Formula; Space group; System; Theory; Remark; Result; experiment
HfNbMo2; P2/m, monoclinic; -; DFT (PBEsol); -; mean density of states in a window of roughly ±0.2 eV centred on EF 1.055 states/eV per atom; -
ZrTiSe4; P-3m1, trigonal; -; LDA (VWN); -; mean density of states in a window of roughly ±0.2 eV centred on EF 0.245 states/eV per atom; -
AgInClBr; Amm2, orthorhombic; -; LAK; doubtful: it includes the strain energy of another functional's geometry; ΔEf -0.9 eV/atom; -
tantalum arsenide; I4_1md, tetragonal; -; DFT (PBEsol); -; "ρ 12.42 g/cm³; average nearest-neighbour interatomic distance 2.598 angstrom; cell parameter a 3.434 angstrom; unit-cell parameter c 11.60 angstrom; mean distance between the tantalum site and the 6 closest atoms 2.604 angstrom"; a = 3.431, c = 11.625 Å
ScAlN2; P3m1, trigonal; -; DFT (PBE); doubtful; hole effective mass (harmonic mean over directions) 4.707 m_e; -
NaLiTaNbO6; R3, rhombohedral; +0.5% uniaxial strain along [1-100]; PET-MAD-S 1.6 (machine-learned potential); -; mean atomic volume 11 Å³/atom; -
TaW; R-3m; -; MS2; -; "mean density of states in a window of roughly ±0.2 eV centred on EF 1.085 states/eV per atom; ⟨vF⟩ 5.002 10⁵ m/s"; -
LiC; Immm, orthorhombic; +3% biaxial strain in the (010) plane, other dimensions held; PBEsol+D3(BJ); -; CBM effective mass 0.57 m_e; -